Computed values

## Ca3Mg2Al (P4/mmm)
DFT (LDA) results
remark: doubtful: it includes the strain energy of another functional's geometry
formation energy: -0.14 eV/atom

## AlGa5NP5 (Pm), In-for-Ga substitution (In_Ga) (site 4 of 5), site fraction 1/10
PET-OMat-S+D3(BJ) (machine-learned potential) results
substitutional energy: 0.65 eV

## CaIrO3-type GeMgO3
B1WC results
calculated largest Eg near the Fermi energy: 4.447 eV
calculated E_gap (HOMO-LUMO): 4.447 eV
lab value: GeMgO3 (Pbca): optical gap 5.68 eV (polycrystal, 295 K, diffuse reflectance)

## Zr3RhNi2Ga3 (P-62m), (10-10) surface, 12.0 Å film
DFT-r2SCAN results
electron work function: 3.98 eV

## Mg3Hf2TiN6, (100) film, about 13 Å thick (on the ordered crystal's own axes), with Ca for the outermost Mg
DFT-HSE06 results
ionization potential: 3.22 eV

## Al9NbTa2 (I4/mmm), Fe-for-Al substitution (Fe_Al) (site 4 of 4), site fraction 1/36
r2SCAN+rVV10 results
remark: doubtful: it includes the strain energy of another functional's geometry
substitutional energy: 1.13 eV

## AuSe3SrY (010) surface (P21/m), thickness t = 6.1 Å
DFT-r2SCAN results
surface energy: 0.80 J/m2

## Mo2SSe2Te (Cm), two-dimensional structure, 1L
HSE06+BSE results
EB of the lowest-lying direct exciton: 0.487 eV
lowest dipole-allowed exciton energy: 1.430 eV

## double perovskite CaF6He2Zr (110) surface, thickness t = 6.0 Å
DFT-HSE06 results
calculated min. direct gap: 8.834 eV

## CrIr2 (P-62m), neutral Ir-on-Cr antisite defect (Ir_Cr) (site 2 of 2), 27-atom host supercell, Cr-rich regime
DFT-PBEsol results
energy of formation: 0.91 eV

## CN2Pb (Pnma), two-dimensional structure, 1L
r2SCAN+rVV10 results
average distance from each atom to its closest neighbor: 1.501 Å
thickness between the outermost atoms: 3.202 Å
unit cell dimension a: 3.851 Å
unit-cell edge length b: 5.503 Å

## PtS2O8 (C2/m), V substituting for Pt, 1 in 4
r2SCAN+D3(BJ) results
calculated largest Eg near the Fermi energy: 1.355 eV
calculated E_gap (HOMO-LUMO): 1.355 eV

## TaNbB2 (P4/mmm)
DFT-HSE06 results
calculated Eg: 0.00 eV

## La2O3 (0001) surface (R-3c), thickness t = 7.7 Å
MGGAC results
conduction band minimum below the vacuum level: 0.44 eV
lab value: La2O3 (P-3m1): electron affinity 1.9 eV

## auricupride (AuCu3), Li-for-Au substitution (Li_Au), site fraction 1/8
DFT-r2SCAN results
near-Fermi-level density of states (DOS, window half-width ≈ 0.4 eV): 0.278 states/eV per atom

## Zn2SnSe4 (I-4), V substituting for Sn, 1 in 5
DFT-HSE06 results
remark: doubtful: it includes the strain energy of another functional's geometry
substitutional energy: -0.56 eV

## Sc4CSn2 (I4/mmm), (001) surface, 14.8 Å film
DFT-PBEsol results
surface energy: 0.69 J/m2

## Pt2Sc (Fddd), Zn-for-Pt substitution (Zn_Pt) (next to 6 Pt and 6 Sc), site fraction 1/16
optB88-vdW results
remark: doubtful: it includes the strain energy of another functional's geometry
substitutional energy: 0.94 eV

## YPd2Si (P63/mmc), (10-10) surface, 7.3 Å film
PBEsol+DMFT results
largest screened d-shell local moment in the paramagnetic phase: 0.027 μ_B
maximum instantaneous local moment of a d shell: 0.761 μ_B
quasiparticle mass enhancement: 1.012

## Ba2IrO6 (Fm-3m), neutral Ba vacancy, 72-atom cell
DFT-PBEsol results
near-Fermi-level density of states (DOS, window half-width ≈ 0.4 eV): 0.534 states/eV per atom

## Al4Co3Pt (P4/mmm), Rh-for-Co substitution (Rh_Co) (site 3 of 3), site fraction 1/12
DFT-r2SCAN results
near-Fermi-level density of states (DOS, window half-width ≈ 0.4 eV): 0.432 states/eV per atom

## paraguanajuatite (Bi2Se3), Y-for-Bi substitution (Y_Bi), site fraction 1/14
r2SCAN+rVV10 results
substitutional energy: -4.26 eV

## YCuOSe (P4/nmm), Pd substituting for Cu, 1 in 8
DFT-r2SCAN results
unit cell dimension a: 3.876 Å
lattice constant c: 8.774 Å
doped-site bond distance d_avg, averaged over the 8 nearest neighbours: 2.670 Å
per-atom volume change ΔV/V0: 0.639 %

## Hf2Se8TiZr (C2/m), two-dimensional structure, 3L
rev-vdW-DF2 results
ionization potential: 5.62 eV